Calculated properties

## B35 iron germanide
HSEsol results
V/N: 14.9 Å^3/atom
expt.: FeGe (P213): volume = 12.89 Å³/atom (diffraction)

## Cd2Sn2AsSb3 (space group C2)
PET-OMat-S (machine-learned potential) results
V/N: 34.6 Å^3/atom

## tetragonal ZrNiGe (space group P4/nmm)
PBEsol results
bulk resistivity × MFP, basal plane: 14.71 10⁻¹⁶ Ω m²
ρλ along the c-axis: 38.75 10⁻¹⁶ Ω m²
Poisson's ratio (Hill): 0.275
polycrystalline P-wave velocity: 5.840 km s⁻¹
shear sound speed (polycrystalline): 3.252 km s⁻¹
elastic-constant Debye temperature T_D: 432.9 K

## tetragonal Al2PN (space group P4/mmm)
GAM results
V/N: 12.2 Å^3/atom

## ScCdPt2In2 (space group P-4m2)
r2SCAN results
V/N: 21.8 Å^3/atom

## orthorhombic ZnPb4SSe4 (space group Imm2)
r2SCAN results
remark: doubtful
directionally averaged hole effective mass (harmonic mean): 0.199 m₀

## Hf2Pt2ZnHg (space group C2/m), -0.8% biaxial strain in the (001) plane
r2SCAN results
V/N: 17.7 Å^3/atom

## ScIrRhGa (space group F-43m)
PBEsol results
DOS within ~0.2 eV of E_F: 0.157 states/eV per atom
mean magnitude of the group velocity on the Fermi surface: 4.641 10⁵ m/s
modulus of rigidity (Hill average): 83.05 GPa
modulus of elasticity (Hill average): 218.7 GPa
C11: 280.3 GPa
C12: 157.8 GPa

## tetragonal CrPt4 (space group I4/m)
PBEsol results
remark: not the ground state
V/N: 14.4 Å^3/atom

## MgCd3Hg2S6 (space group P3m1), +1.6% uniaxial strain along [11-20], other dimensions held
HSE06 results
theoretical lowest direct band-gap energy E_dir: 1.306 eV
E(ε) − E(0): 1.704 meV/atom
applied uniaxial stress (σ > 0 for tension): 1.346 GPa

## monoclinic YBi3S4Se2 (space group Pm)
PET-OMAD-S+D3(BJ) (machine-learned potential) results
formation energy per atom: -0.84 eV per atom

## tetragonal HfTi2Pt4Bi4 (space group I-42m)
HSE06 results
theoretical E_gap: 0.78 eV

## SrCaBi2O6 (space group R3)
PBEsol+D3(BJ) results
V/N: 14.7 Å^3/atom

## Sr3CaSiGeO8 (space group C2)
PBEsol results
shear sound speed (polycrystalline): 2.743 km s⁻¹
elastic-constant Debye temperature T_D: 372.8 K

## YAgSSe (space group Cmm2), +1.5% uniaxial strain along [010]
r2SCAN results
V/N: 23.3 Å^3/atom

## monoclinic Sc2CuAgSe4 (space group Cm)
r2SCAN results
V/N: 22.3 Å^3/atom